Computed values

formula; symmetry; case; measured; theory; remark; result
GaIn₃N₃Sb; No. 156; uniaxially strained by +1.5% along [0001]; -; DFT-LDA; -; density of states within about 0.2 eV of the Fermi level 0.192 states/eV per atom
tin sesquisulfide; No. 148; -; -; hybrid DFT (HSE06); -; calculated smallest direct gap 1.288 eV
NaHTe; No. 129; -; -; BEEF-vdW; doubtful: it relaxed to a cell whose proportions differ from the given one's by over 8%; "hole mass (harmonic mean over directions) 1.075 m_e; shear modulus (Hill average) 3.13 GPa; Young's modulus (Hill average) 7.89 GPa; elastic constant C11 20.14 GPa; elastic constant C12 4.28 GPa"
Au₃Ta; No. 225; -; -; PBEsol+SOC; -; energy of formation -0.04 eV per atom
SnHfSeTe₃; No. 6; -; -; r²SCAN+rVV10; -; bulk modulus 25 GPa
Si₂CN₄; No. 41; uniaxially strained by -1% along [010]; -; hybrid DFT (HSE06); -; "longest distance from N to its first shell of neighbours 1.727 Å; mean transverse strain 0.471 %"
Sr2MnReO6; Fm-3m; -; -; DFT (PBEsol); doubtful; volume 11.8 Å³ per atom
CoCuK₂H₆; No. 164; -; -; DFT (r2SCAN); -; bulk modulus 31 GPa
CoPtCu5; R3m; -; -; hybrid DFT (HSE06); -; calculated band gap 0.00 eV
Pt₆CrV; No. 123; -0.75% biaxial strain parallel to (001); -; DFT (PBEsol); -; volume 14.3 Å³ per atom
CrI2; Cmc21; -; volume = 33.43 Å³/atom (diffraction); rVV10; -; volume 33.6 Å³ per atom
Hg3Zn3Se4Te2; P3m1; +3% biaxial strain in the (0001) plane; -; Stillinger-Weber (force field); -; "energy relative to the unstrained cell 13.52 meV/atom; mean in-plane stress, positive in tension 2.622 GPa"
Al₄NiCuRu₂; No. 99; -; -; PET-OMat-S (machine-learned potential); without LO-TO splitting; top optical phonon 372 cm⁻¹
nickel orthosilicate spinel; -; uniaxially strained by -0.5% along [111]; unstrained Ni2SiO4 (Pnma): ordered moment = 2.08 μB (for Ni, 2 K, neutron powder diffraction); hybrid DFT (HSE06); -; "largest spin moment on one atom 1.713 μB; energy relative to the unstrained cell 0.231 meV/atom; uniaxial stress, positive in tension -1.411 GPa"
AlCu₂Nb; No. 123; -; -; hybrid DFT (HSE06); -; "elastic constant C13 121.6 GPa; elastic constant C33 183.6 GPa; elastic constant C44 118.8 GPa; Poisson's ratio (Hill average) 0.296"
Be₂Cd₃S₅; No. 44; -; -; DFT (PBEsol); -; "transverse speed of sound in a polycrystal 2.581 km/s; elastic Debye temperature 317.7 K"
GaCo₄; No. 87; -3.6% equibiaxial strain in (001), other strain components zero; -; PBEsol+DMFT; -; calculated band gap 0.00 eV
GaInB₂As₄; No. 1; -; -; evGW0@r²SCAN; -; calculated band gap 0.64 eV
Al₂InC; No. 166; -; -; DFT (PBEsol); -; "density of states within about 0.2 eV of the Fermi level 0.142 states/eV per atom; shear modulus (Hill average) 46.16 GPa; Young's modulus (Hill average) 120.5 GPa; elastic constant C11 226.6 GPa; elastic constant C12 54.09 GPa; elastic constant C13 19.81 GPa"
tetragonal Mo2B; I4/mcm; +1% biaxial strain in the (001) plane, other dimensions held; unstrained Mo2B (I4/mcm): band gap = 0 eV (a metal, no gap); DFT (r2SCAN); -; calculated band gap 0.00 eV
PtNb₇; No. 166; -; -; DFT (r2SCAN); -; calculated band gap 0.00 eV
CuAu₂Sb; No. 123; -; -; DFT (r2SCAN); -; "density of states within about 0.2 eV of the Fermi level 0.284 states/eV per atom; mean Fermi velocity 8.553 10⁵ m/s"
A15 V₃Ge; No. 223; uniaxially strained by -1.5% along [110]; -; DFT (PBEsol); -; "density of states within about 0.2 eV of the Fermi level 1.488 states/eV per atom; energy relative to the unstrained cell 0.652 meV/atom; uniaxial stress, positive in tension -1.798 GPa"
Pt₂Ta₃; No. 139; at the lattice parameters of Ta₃Au₂; -; SCAN; -; calculated band gap 0.00 eV
Cu₂Ag₂Co₃; No. 8; at 10 GPa; -; DFT (PBEsol); -; net moment 0.66 μB per atom
D019 Fe3Ge; P63/mmc; spins parallel; Fe3Ge (Ni3Sn type (D019), P63/mmc): saturation moment per atom = 1.65 μB (extrapolated to 0 K); DFT (PBEsol); -; net moment 1.53 μB per atom
RhCa₂; No. 139; -; -; DFT (PBEsol); -; lowest optical phonon at the zone centre (negative if imaginary) 104.5 cm⁻¹
GaCr₂N; No. 160; FM ordering; -; PBEsol+SOC; -; net moment 0.15 μB per atom
Pt₅SSe₄Te₅; No. 156; -; -; rev-vdW-DF2; -; volume 22.3 Å³ per atom
CrCo5; P4/mmm; -; -; MEAM (force field); without LO-TO splitting; top optical phonon 240 cm⁻¹
GaCoPdHf; No. 216; -; -; MACE-MPA-0 (machine-learned potential); -; energy of formation -0.55 eV per atom
TiZrHfSe₆; No. 8; -; -; HSE06+D3(BJ); -; calculated band gap 0.66 eV